DFT results

| Formula | Symmetry | System | measured | Functional | Remark | Result |
|---|---|---|---|---|---|---|
| AlCo2FeC | No. 123 | - | - | DFT-LDA | - | density of states within about 0.4 eV of the Fermi energy 0.990 states/eV per atom; spin polarization P close to the Fermi level -13.85 %; largest single-site spin moment (m_max) 0.273 μB |
| Hg2Zn4Se4TeS | No. 8 | - | - | r2SCANh | - | theoretical smallest direct gap 0.730 eV |
| Pt2SrBaO6 | No. 38 | - | - | MACE-MPA-0 (machine-learned potential) | - | B0 123 GPa |
| BeCu2PbTe4 | I-4 | - | - | HLE17 | - | density of states within about 0.2 eV of the Fermi energy 0.260 states/eV per atom |
| MgSe | No. 136 | - | MgSe (rock-salt, Fm-3m): electronic permittivity 5.95 | r2SCAN+D3(BJ) | doubtful: the cell's symmetry or starting geometry may have kept it from a lower structure | mean high-frequency relative permittivity 4.081 |
| CsPbBr3 | Cmcm | +1.2% biaxial strain in the (010) plane | - | r²SCAN | - | longest center-to-vertex distance in the Br coordination polyhedron 3.068 angstrom; perpendicular strain ε⊥ along the (010) normal -2.102 % |
| Ga3CuAgLa | No. 187 | - | - | HSE | - | density of states within about 0.2 eV of the Fermi energy 0.254 states/eV per atom |
| Al3GaS4Te2 | Cm | - | - | GGA-PBEsol | - | B0 28 GPa |
| Cu2LaMg | No. 225 | +3.6% (111) biaxial strain, out-of-plane dimension fixed | - | r²SCAN | without LO-TO splitting | highest-frequency Γ mode without LO–TO splitting 219 cm^-1 |
| NaNbO2 | R3m | - | NaNbO2 (P63/mmc): volume 11.01 Å³/atom (diffraction) | vdW-DF3-opt2 | - | average volume per atom 11.1 Å³/atom |
| chalcopyrite ZnSiP2 | I-42d | +1.6% uniaxial strain along [100] | unstrained ZnSiP2 (I-42d): smallest direct gap 2.96 eV (300 K, electroreflectance) | HLE17 | - | theoretical smallest direct gap 2.298 eV |
| CuRbO | No. 139 | - | volume 22.04 Å³/atom (diffraction) | r2SCAN+D3(BJ) | - | average volume per atom 21.3 Å³/atom |
| CuCa3Sr | No. 221 | - | - | HSE | doubtful | density of states within about 0.2 eV of the Fermi energy 1.191 states/eV per atom |
| Zn3Mg2O5 | No. 160 | - | - | rigid-ion Morse (force field) | - | Voigt–Reuss–Hill shear modulus 34.54 GPa; Young's modulus (Voigt–Reuss–Hill average) 95.67 GPa; C11 207.4 GPa; C12 112.8 GPa; C13 95.43 GPa; C33 224.2 GPa |
| Pt2NbSe4Te2 | No. 12 | in the VPt2Se4Te2 lattice | - | r2SCAN+rVV10 | - | density of states within about 0.2 eV of the Fermi energy 0.773 states/eV per atom |
| SnGeO2 | No. 99 | -4.5% (001) biaxial strain, out-of-plane dimension fixed | - | r2SCAN+rVV10 | - | energy relative to the unstrained structure 50.01 meV atom⁻¹; ⟨σ∥⟩ (tension positive) -12.81 GPa |
| PtSeTe | No. 12 | - | - | BEEF-vdW | - | average volume per atom 25.4 Å³/atom |
| Al4LaY | No. 216 | - | - | r²SCAN | - | formation enthalpy -0.54 eV atom⁻¹ |
| beta-cristobalite SiO2 | No. 122 | uniaxial ε_[110] = +2%, ε⊥ = 0 | unstrained SiO2 (amorphous): refractive index 1.458 (fibre core); unstrained SiO2 (α-quartz, P3121): exciton binding energy 0.6 eV (single crystal, approximate, absorption edge minus first exciton peak) | HSE06+BSE | - | lowest direct exciton binding energy 1.316 eV; index of refraction n at a wavelength of 589 nm accounting for electron-hole attraction 1.528 |
| Ni3Pt3Ge2Si | No. 189 | - | - | GGA-PBEsol | - | C33 250.8 GPa; C44 87.44 GPa; Poisson's ratio (Voigt–Reuss–Hill average) 0.371; longitudinal sound velocity vl (polycrystalline) 4.713 km/s; vt (polycrystal) 2.136 km/s; Debye temperature ΘD from the average sound velocity 304.4 K |
| MgY3C | Pm-3m | - | - | DFT-LDA | doubtful: the average over energy may be far from the value at the Fermi level itself, and can even change the other way | density of states within about 0.2 eV of the Fermi energy 1.406 states/eV per atom |
| Ag2HgSnSe4 | I-42m | - | Ag2HgSnSe4 (orthorhombic, Pmn21): density 6.523 g/cm³ (calculated from X-ray data) | r²SCAN | - | density 6.265 g/cm³; mean NN distance 2.603 angstrom; cell length a 6.037 angstrom; unit-cell edge length c 12.38 angstrom; mean bond length between the Hg site and its 4 nearest neighbours 2.702 angstrom |
| Hg3BeS2Se2 | No. 42 | +2% (001) biaxial strain | - | TM | - | theoretical energy gap 0.47 eV |
| ZnAgCaSi2 | No. 119 | - | - | RPA@r2SCAN | - | formation enthalpy -0.25 eV atom⁻¹ |
| V2WNb2 | R-3m | - | - | OFR2 | - | density of states within about 0.2 eV of the Fermi energy 1.316 states/eV per atom |
| AlHg2AgO4 | No. 121 | - | - | HSE | - | formation enthalpy -1.01 eV atom⁻¹ |
| Tl3KFr2Cl6 | No. 38 | - | - | r2SCAN+rVV10 | doubtful: this method may have relaxed the cell to another structure than the given one | hole effective mass (harmonic mean over directions) 0.785 m_e |
| AlZn3Ni3 | No. 166 | - | - | GGA-PBEsol | - | average volume per atom 12.8 Å³/atom |
| Pd2CaP4 | No. 139 | - | - | PET-OMat-S (machine-learned potential) | without LO-TO splitting | highest-frequency Γ mode without LO–TO splitting 490 cm^-1 |
| V2Ta2C3 | No. 160 | - | - | GGA-PBEsol | - | formation enthalpy -0.54 eV atom⁻¹ |
| GaCuLa2Sb | No. 123 | - | - | vdW-DF-cx | - | density of states within about 0.2 eV of the Fermi energy 0.701 states/eV per atom |
| Hg3SnMg2Se3Te3 | No. 8 | - | - | PET-MAD-S 1.6 (machine-learned potential) | - | B0 33 GPa |